| Formula | Symmetry | Case | Method | Remark | Result | observed |
|---|---|---|---|---|---|---|
| orthorhombic lithium strontium niobium oxide (Li<sub>2</sub>SrNb<sub>2</sub>O<sub>7</sub>) | Cmcm | -1% strain applied along the [010] axis | DFT (PBEsol) | - | volume per atom 11.6 A^3/atom | unstrained Li2SrNb2O7 (Cmcm): volume 11.74 Å³/atom (diffraction) |
| WZ InP | - | under biaxial strain of -2% in the (11-20) plane | PBE+D3 | - | electron effective mass m* 0.07 mₑ | InP (P63mc): electron mass 0.078 m_e (nanostructure, along c, magneto-photoluminescence up to 29 T) |
| monoclinic ruthenium iridium nickel silicide (Ru<sub>2</sub>IrNiSi<sub>8</sub>) | P2/m | - | PET-OMat-S (machine-learned potential) | - | bulk modulus B<sub>0</sub> 162 GPa | - |
| monoclinic Ta<sub>6</sub>CP<sub>5</sub> | P2/m | - | DFT (PBE) | - | N(E) within ~0.4 eV of E<sub>F</sub> 0.536 states/eV per atom | - |
| monoclinic NbFeO<sub>2</sub>Se<sub>2</sub> | P2/m | nonmagnetic calculation | rev-vdW-DF2 | - | calculated energy band gap 0.00 eV | - |
| monoclinic ordered Mg<sub>0.4</sub>Zn<sub>0.6</sub>O | Cm | +1.5% uniaxial deformation along [100], cell otherwise fixed | DFT-LDA | - | electron effective mass m* 0.25 mₑ | - |
| cubic Th-Sn compound ThSn<sub>3</sub> | Pm-3m | with the lattice vectors of ThRh<sub>3</sub> | SevenNet-0 (machine-learned potential) | - | bulk modulus B<sub>0</sub> 212 GPa | - |
| Hf5ZrN6 | P2/m | -1% uniaxial strain along [010] | r2SCAN meta-GGA | - | N(E) within ~0.4 eV of E<sub>F</sub> 0.283 states/eV per atom; E(ε) − E(0) 1.390 meV/atom; uniaxial tensile stress (negative in compression) -3.719 GPa | - |
| TiTaCSi | R3m | - | MACE-MPA-0 (machine-learned potential) | - | enthalpy of formation -0.61 eV/atom | - |
| MoWTe4 | - | sheet, -1.5% biaxial strain in its plane | Stillinger-Weber (force field) | - | minimum optical phonon frequency ω<sub>min</sub> at the Γ point (imaginary modes negative) 88.05 cm^-1 | - |
| cubic Ag-Y compound AgY | Pm-3m | - | PET-MAD-S 1.6 (machine-learned potential) | without LO-TO splitting | ω<sub>max</sub>(Γ) 116 cm^-1 | - |
| Hf2NiCu | Amm2 | -1% biaxial strain in the (001) plane | DFT (PBEsol) | - | calculated energy band gap 0.00 eV | - |
| trigonal Ga<sub>3</sub>InSe<sub>3</sub>S | P3m1 | under biaxial strain of +1% in the (0001) plane | PET-OMAD-S+D3(BJ) (machine-learned potential) | - | volume per atom 23.5 A^3/atom | - |
| L12 Ni3Pt | Pm-3m | +2.25% biaxial strain in the (001) plane, other dimensions held | PET-OMat-S (machine-learned potential) | - | E(ε) − E(0) 16.85 meV/atom; average in-plane stress (σ<sub>xx</sub> + σ<sub>yy</sub>)/2 (tensile > 0) 9.327 GPa | - |
| tetragonal WBa<sub>2</sub>TeO<sub>8</sub> | I-4 | - | LAK | - | volume per atom 17.2 A^3/atom | - |
| monoclinic MnSiN<sub>2</sub> | Cm | -4.5% strain applied along the [001] axis | HSEsol | - | net spin moment 0.00 μB per atom | - |